DFT results

At the SG4 level, Sr2ThLi2S5 [#12] shows a calculated direct gap E_g,dir of 1.704 eV. According to PET-OMAD-S (machine-learned potential), Pb6S5 [#12] has a V/N of 26.8 Å^3/atom. Measurements on unstrained Cu2GeS3 (Cc) find a band gap of 1.59 eV (exciton photoluminescence). According to HSE06, Cu2GeS3 [Imm2] (-1.2% uniaxial strain along [001]) (remark: doubtful) has a calculated E_gap of 0.73 eV. At the PBEsol level, MgHg4STe4 [#44] (-1% [001] uniaxial strain) (remark: without LO-TO splitting) shows a highest optical phonon frequency at Γ of 314 cm-1. According to PET-MAD-S 1.6 (machine-learned potential), strontium hexafluoroplumbate(IV) [#225] has a lowest optical-branch frequency at the BZ center (negative for an imaginary mode) of -42.02 cm-1. At the r2SCAN level, RbBTiO4 [F-43m] (remark: doubtful) shows a hole effective mass (harmonic mean over directions) of 1.563 m₀. At the LDA level, In3BN2P2 [#115] (biaxially strained by +0.75% in the (001) plane) shows a density of electronic states g(E) within roughly 0.2 eV on either side of the Fermi level of 0.112 states/eV per atom. Measurements on BaIn2O4 (P21/c) find a volume of 14.68 Å³/atom (diffraction). According to HISS+SOC, BaIn2O4 [#11] has a V/N of 15.4 Å^3/atom. At the HISS level, Pd2CuSn4 [#166] (P = 4 GPa) shows a calculated E_gap of 0.00 eV. At the r2SCAN level, Ir2Ni2GeSi [P4mm] shows a V/N of 12.7 Å^3/atom. According to r2SCAN+rVV10, ZnInAlS4 [I-4] has a ΔH_f of -1.07 eV atom⁻¹. According to r2SCAN, LiC2O2 [#12] (biaxially strained by +1% in the (010) plane) (remark: without LO-TO splitting) has a highest optical phonon frequency at Γ of 1844 cm-1. At the HSE06 level, Sr2BiBr2 [#139] shows a ΔH_f of -1.50 eV atom⁻¹. According to WC, B2 CoGa [Pm-3m] (+2% biaxial strain in the (111) plane) has a density of electronic states g(E) within roughly 0.2 eV on either side of the Fermi level of 0.741 states/eV per atom and a mean Fermi velocity ⟨v_F⟩ of 2.571 10⁵ m/s. According to r2SCAN+D3(BJ)+SOC, In2Ga4NP4As [#1] has a m_e* of 0.09 m₀. At the r2SCAN level, GaBN2 [#115] shows a frequency of the highest optical mode at Γ in the computed cell of 944.4 cm-1. According to LAK, MgBeZn2Se4 [#160] (fixed MgBeZn2S4 cell) has a calculated E_gap of 2.99 eV. In experiments on Ga2O3 (monoclinic beta, C2/m), the highest zone-centre phonon is 766.7 cm⁻¹ (single crystal, 300 K, Raman scattering). At the r2SCAN level, gallia [#160] (remark: without LO-TO splitting) shows a highest optical phonon frequency at Γ of 720 cm-1. According to r2SCAN, AgHgAsO4 [#82] (remark: doubtful: two programs disagree under PBEsol) has a ΔH_f of -0.80 eV atom⁻¹. According to SevenNet-0 (machine-learned potential), TaRhNi4 [#216] (biaxially strained by +0.75% in the (001) plane) has a strain energy per atom of 0.954 meV atom⁻¹ and an average of the two in-plane principal stresses (tension taken as positive) of 1.655 GPa. According to r2SCAN, CdHgBe5S7 [#160] has a calculated density of 4.014 g/cc, a mean nearest-neighbour distance of 2.147 Å, a unit-cell edge length a of 3.604 Å, a length of lattice vector c of 64.25 Å and an average Be-site bond length (4 nearest neighbors) of 2.159 Å. At the rev-vdW-DF2 level, half-Heusler TiPtGe [F-43m] shows a calculated E_gap of 0.94 eV. At the SCAN+rVV10 level, cesium hexafluoroaurate(V) [#166] (biaxially strained by +1% in the (0001) plane) shows a strain energy per atom of -0.017 meV atom⁻¹ and an average of the two in-plane principal stresses (tension taken as positive) of 0.537 GPa. According to r2SCAN, Rh3Cu6InSn2 [C2/m] (+3% shear strain between [010] and [100]) has a mean nearest-neighbour distance of 2.689 Å, a smallest first-neighbour distance of rhodium of 2.686 Å and a distance from Rh to its farthest first-shell neighbor of 2.777 Å. According to HSEsol, PtTe5 [#10] has a calculated E_gap of 0.00 eV. At the r2SCAN level, Pb2Fe2OS2F2 [#139] (remark: without LO-TO splitting) shows a highest optical phonon frequency at Γ of 527 cm-1. At the r2SCAN level, orthorhombic magnesium germanium nitride [#33] shows a ΔH_f of -0.73 eV atom⁻¹. According to PET-OMAD-S (machine-learned potential), Pt2CuAl3 [#123] has a frequency of the highest optical mode at Γ in the computed cell of 348.8 cm-1. At the PBEsol level, ZrTaSi2 [#11] shows an electrical resistivity at 300 K of 36.7 micro-ohm cm. At the PBEsol level, Mg3MnSe2Te2 [#160] (remark: not the ground state; doubtful: the gap is so narrow that the bands may be inverted) shows a hole effective mass (harmonic mean over directions) of 0.310 m₀. At the rev-vdW-DF2 level, fluorite CdF2 [Fm-3m] (-1.5% uniaxial strain along [111]) shows a strain energy per atom of 0.738 meV atom⁻¹ and a tension-positive uniaxial stress of -0.912 GPa. Experimentally, BiSBr (Pnma) has a formation enthalpy of -168 kJ/mol (give or take 0.02, at 298 K, from decomposition pressures). At the rev-vdW-DF2 level, bismuth sulfide bromide [#156] shows a ΔH_f of -0.71 eV atom⁻¹.